Simulation summary

tungsten diselenide, Nb_W in a sheet, Nb doping level: 25%
functional: DFT-PBE
E_vac − E_F: 5.30 eV

Ca3SiO (Imma, orthorhombic)
functional: rSCAN
theoretical VBM–CBM gap: 0.25 eV
experimental value: band gap = 0.87 eV (powder, diffuse reflectance)